{"formula": "CNTiZr", "sg": "R3m", "case": "boron substituting for nitrogen (BN) (next to 6 Ti), 12.5% B", "xc": "r²SCAN", "density of states N(E) averaged over approximately E_F ± 0.4 eV [states/eV per atom]": 0.274}
{"formula": "B1 hafnium nitride(001) slab", "case": "9.1 Å film", "xc": "PW91", "computed bandgap energy [eV]": 0.00, "experimental value": "bulk HfN (Fm-3m): band gap = 0 eV (a metal, no gap)"}
{"formula": "sodium iron trifluoride", "sg": "Cmcm", "xc": "GGA-PBE", "highest spin magnetic moment among all atomic sites [Bohr magnetons]": 3.410, "experimental value": "NaFeF3 (Pnma): ordered moment = 4.242 μB (for Fe, powder neutron diffraction)"}
{"formula": "ε-gallium selenide", "case": "isolated sheet, 4 layers", "xc": "HSE06@PBE", "computed bandgap energy [eV]": 1.81, "experimental value": "GaSe (trilayer, P-6m2): band gap = 2.3 eV (few layers, film, 3 layers, scanning tunnelling spectroscopy)"}
{"formula": "calcium fluoride(010) slab", "sg": "Pmc21", "case": "8.3 Å film", "xc": "GGA-PBE", "computed smallest valence-to-conduction band gap at the same k-point [eV]": 5.679, "experimental value": "bulk CaF2 (Fm-3m): smallest direct gap = 12.1 eV (far-UV reflectance)"}
{"formula": "Sr-Ag-Hg compound SrAg2Hg", "sg": "Cmcm", "case": "(001) face, 15.1 Å film", "xc": "r²SCAN", "density of states N(E) averaged over approximately E_F ± 0.2 eV [states/eV per atom]": 0.411}
{"formula": "indium monosulfide", "sg": "R3m", "case": "isolated sheet, 4 layers", "xc": "LAK", "remark": "doubtful", "ionization energy [eV]": 6.20}
{"formula": "In7As4Sb3", "sg": "P1", "case": "Cd substituting for In (site 2 of 4), 1 in 14", "xc": "GGA-PBE", "ΔE_sub [eV]": 0.56}
{"formula": "B8 aluminum arsenide(11-20) slab", "case": "9.4 Å film", "xc": "GGA-PBE", "density of states N(E) averaged over approximately E_F ± 0.4 eV [states/eV per atom]": 0.253}
{"formula": "AlBMo MAB phase(001) slab", "case": "4.6 Å film", "xc": "LDA", "remark": "doubtful: the k-mesh, or the interpolation on it, may be too coarse", "vacuum work function [eV]": 4.58}
{"formula": "lithium manganese arsenide LiMnAs", "sg": "P4/nmm", "case": "(100) face, 5.7 Å film", "xc": "GGA-PBEsol", "remark": "not the ground state", "surface energy σ [J/m^2]": 0.83}
{"formula": "HfGe2SiO8", "sg": "Cmmm", "case": "neutral O vacancy (next to 2 Ge and 1 Si), 24-atom cell, from the pure elements", "xc": "GGA-PBE", "remark": "doubtful: it includes the strain energy of another functional's geometry", "E_f [eV]": 3.84}
{"formula": "marcasite-type nickel diarsenide", "xc": "LDA", "cell parameter a [Å]": 4.662, "b lattice parameter [Å]": 5.701, "length of lattice vector c [Å]": 3.518, "experimental value": "a = 4.79 Å (oP6, on the paper's own axes)"}
{"formula": "TiSn3Se8", "sg": "P2/m", "case": "sheet, 2 layers", "xc": "r²SCAN+rVV10", "electron affinity χ [eV]": 5.91}
{"formula": "rock-salt SnAs", "sg": "Fm-3m", "xc": "GGA-PBE", "ν (Hill average)": 0.275, "polycrystalline longitudinal sound velocity [km/s]": 4.069, "v_t (polycrystal) [km/s]": 2.268, "Debye temperature derived from elastic moduli [K]": 259.0, "experimental value": "Debye temperature = 235 K (calorimetric)"}
{"formula": "osmium", "sg": "P63/mmc", "case": "neutral oxygen at an interstitial site (O_i), 36-atom cell", "xc": "LAK", "remark": "doubtful", "density of states N(E) averaged over approximately E_F ± 0.4 eV [states/eV per atom]": 0.504}